DFT results

La4CdNiO4 (space group Cmmm)
functional: PET-OMat-S (machine-learned potential)
remark: doubtful: the cell and its end members may not have kept one structure
energy of mixing ΔE_mix (reference states: La2CdO2 and La2NiO2, both in space group I4/mmm): 16.95 meV/atom

Ga2Si4O11 (space group P-1)
functional: evGW0@r2SCAN
calculated VBM–CBM gap: 7.08 eV

Zr2WRh (space group P4/mmm)
functional: HSE06
incompressibility: 180 GPa

Pb2ZnSeS2 (space group C2/c, No. 15)
functional: vdW-DF-cx
calculated minimum direct energy gap: 0.933 eV

CuAg2C3N3S3 (space group Cm, No. 8), (001)-plane biaxial strain: +1.2%
functional: LDA
E(ε) − E(0): 0.938 meV/atom
half-trace of the in-plane stress tensor (compression negative): 0.656 GPa

HgTl2PbBr4 (space group C2/m, No. 12)
functional: r2SCAN
E_form: -0.97 eV/atom

Ba2SiGe (space group Amm2, No. 38)
functional: PBEsol
mean atomic volume: 30.8 Å³/atom

Ti3Zr (space group Pmm2, No. 25)
functional: HISS+SOC
DOS within ~0.2 eV of E_F: 0.546 states/eV per atom
Fermi velocity averaged over the Fermi surface: 4.321 10⁵ m/s

CaSn2As (space group P4/mmm, No. 123)
functional: r2SCAN
mass density: 5.877 g cm⁻³
avg. NN distance r_NN: 3.116 angstrom
unit cell dimension a: 4.407 angstrom
length of lattice vector c: 5.128 angstrom
average distance from the As site to its 12 nearest neighbors: 3.292 angstrom

Ca2Au2PSb (space group P3m1, No. 156), at 4 GPa
functional: LDA
DOS within ~0.2 eV of E_F: 0.119 states/eV per atom

AlGaP2 (space group P-4m2, No. 115), superlattice period 4 + 4
functional: PBEsol
κ_l,avg (300 K): 40.18 W/m·K
phonon thermal conductivity perpendicular to the c-axis at 300 K: 46.84 W/m·K
Tr(κ_L)/3 at 300 K with zero isotopic mass variance: 41.44 W/m·K

zinc silicon arsenide (ZnSiAs2) (space group Pna21, No. 33)
functional: B1WC
calculated VBM–CBM gap: 1.82 eV
measured: ZnSiAs2 (chalcopyrite, I-42d): band gap = 1.7 eV (298 K)

Ti4ZnCoN2 (space group Amm2, No. 38), (010)-plane biaxial strain: +1.2%
functional: PBEsol
remark: without LO-TO splitting
highest-frequency Γ mode without LO–TO splitting: 633 cm-1

SrZn2P2 (space group I4/mmm, No. 139)
functional: r2SCAN
E_form: -0.74 eV/atom

Zr6Zn2AlIn3 (space group I4mm, No. 107)
functional: r2SCAN
mass density: 7.161 g cm⁻³
avg. NN distance r_NN: 2.975 angstrom
unit cell dimension a: 4.386 angstrom
length of lattice vector c: 25.30 angstrom
average distance from the Zr site to its 12 nearest neighbors: 3.064 angstrom

15R-zinc(II) sulfide, (0001)-plane biaxial strain: +4.5%
functional: r2SCAN
remark: doubtful: a label or description may not fit the structure that was computed
κ_l,avg (300 K): 15.13 W/m·K
phonon thermal conductivity perpendicular to the c-axis at 300 K: 15.11 W/m·K
κ_ph ∥ c at 300 K: 15.18 W/m·K
Tr(κ_L)/3 at 300 K with zero isotopic mass variance: 15.67 W/m·K
measured: unstrained ZnS (sphalerite, F-43m): thermal conductivity = 26.6 W/(m K) (single crystal, 273 K); unstrained ZnS (wurtzite, P63mc): thermal conductivity = 27 W/(m K) (in the basal plane); unstrained ZnS (zincblende, F-43m): thermal conductivity = 26.4 W/(m K) (273 K, natural mineral)

MoSbAs (space group C2/m, No. 12)
functional: PET-MAD-S 1.6 (machine-learned potential)
E_form: -0.04 eV/atom

CaCdAl8O14 (space group C2, No. 5), +1.5% strain applied along the [010] axis
functional: r2SCAN
maximum first-shell O–neighbour separation r_max: 1.802 angstrom

AlBNAs (space group R3m, No. 160), (11-20)-plane biaxial strain: -2%
functional: PBEsol
calculated VBM–CBM gap: 0.00 eV

germanium (Ge) (space group Cmcm, No. 63)
functional: r2SCAN
remark: without LO-TO splitting
highest-frequency Γ mode without LO–TO splitting: 310 cm-1
measured: Ge (diamond, Fd-3m): highest zone-centre phonon = 300.7 cm⁻¹ (single crystal, 298 K, Raman scattering)

Co7Ag (space group Fm-3m, No. 225)
functional: PBEsol
stiffness matrix element C44: 146.6 GPa
maximum site-projected spin moment: 1.668 Bohr magnetons
ν_H: 0.305
longitudinal sound velocity v_l (polycrystalline): 6.021 km s⁻¹
transverse wave speed c_T in a polycrystalline solid: 3.187 km s⁻¹
elastic Debye temperature θ_D: 474.0 K

Ta3FeRh2 (space group P4/mmm, No. 123)
functional: PBEsol
lowest ω_opt(Γ) (< 0 if imaginary): 67.95 cm-1

Ba3Lu4O9 (space group R3), +2.4% biaxial strain in the (10-10) plane
functional: r2SCAN
length of lattice vector c: 25.46 angstrom
mass density: 7.825 g cm⁻³
avg. NN distance r_NN: 2.288 angstrom
minimum distance from O to its nearest neighbors: 2.158 angstrom
maximum first-shell O–neighbour separation r_max: 2.400 angstrom
ε_⊥ (normal to the (10-10) plane): -1.604 %
measured: unstrained Ba3Lu4O9 (R3): a = 6.03, c = 24.753 Å (diffraction)

CaLaAlGaSi2 (space group C2/m, No. 12)
functional: r2SCAN
E_form: -0.60 eV/atom

YIn3N4 (space group P-43m, No. 215)
functional: r2SCAN
n_e − n_o: 0.000

strontium lutetium oxide (SrLu2O4) (space group Cmcm, No. 63)
functional: r2SCAN
mean atomic volume: 14.1 Å³/atom

Nb2Pd3 (space group Immm, No. 71)
functional: HSEsol+SOC
DOS within ~0.2 eV of E_F: 0.575 states/eV per atom

Na2Be2PAs (space group P-6m2)
functional: PBEsol
reciprocal of the direction-averaged inverse hole effective mass: 0.352 m_e
Hill shear modulus: 37.59 GPa
Young's modulus (Voigt–Reuss–Hill average): 90.10 GPa
stiffness matrix element C11: 167.8 GPa
stiffness matrix element C12: 38.60 GPa

Cs2Rb3LiF6 (space group C2, No. 5)
functional: HISS
calculated VBM–CBM gap: 7.76 eV

InSn (space group P4/mmm, No. 123), at 1 GPa
functional: optB88-vdW
mean atomic volume: 28.5 Å³/atom

Ru2Al3 (space group I4/mmm, No. 139)
functional: PET-MAD-S 1.6 (machine-learned potential)
remark: without LO-TO splitting
highest-frequency Γ mode without LO–TO splitting: 409 cm-1

MoVTe4 (space group P-6m2, No. 187), -4.5% strain applied along the [1-100] axis
functional: r2SCAN+rVV10
maximum site-projected spin moment: 1.217 Bohr magnetons
E(ε) − E(0): 17.33 meV/atom
longitudinal stress in uniaxial tension (+) or compression (−): -4.735 GPa